First-principles data

Calculations on ordered ZnTe₀.₂₅Se₀.₇₅ (P4̄3m) with Stillinger-Weber (force field) yield a compression modulus of 72 GPa. With DFT (PBE), we obtain for LaAl₂Ge₂ (P3̄m1) (remark: doubtful: it includes the strain energy of another functional's geometry) a formation energy from the elements of -0.47 eV per atom. Calculations on gamma-ZrH (+1.5% [001]/[100] shear strain) with PET-OMat-S (machine-learned potential) yield an E_strained − E_unstrained of 0.457 meV atom⁻¹ and a τ_shear of 0.684 GPa. Calculations on CdI2-type PdTe₂ (under 1 GPa pressure) with DFT (PBEsol) yield a single-crystal elastic constant C13 of 54.78 GPa, a single-crystal elastic constant C33 of 91.38 GPa, a single-crystal elastic constant C44 of 38.54 GPa, a Poisson's ratio (Voigt–Reuss–Hill average) of 0.309, a polycrystalline longitudinal elastic wave velocity vl of 3.764 km s⁻¹ and an aggregate shear-wave velocity VS of 1.979 km s⁻¹. Calculations on gamma-TiCu (P4/nmm) (at 3 GPa) with MACE-MPA-0 (machine-learned potential) yield a cell volume per atom of 14.1 Å³ per atom. In experiments on TiCu (P4/nmm) at ambient pressure, the volume is 14.22 Å³/atom (diffraction). Calculations on L12 YPd3 (Pm-3m) with r2SCAN meta-GGA yield a density of electronic states g(E) within roughly 0.2 eV on either side of the Fermi level of 0.461 states/eV per atom and an average band velocity magnitude at EF of 4.742 10⁵ m/s. Calculations on MgPb₃S₄ (Pm3̄m) with LAK (remark: doubtful: the cell and its end members may not have kept one structure) yield an energy of mixing ΔE_mix (reference states: PbS and MgS, both in space group Fm3̄m) of 156.2 meV atom⁻¹. With DFT (PBEsol), we obtain for Nb₂Si₂C₃ (I4/mmm) a formation energy from the elements of 0.35 eV per atom.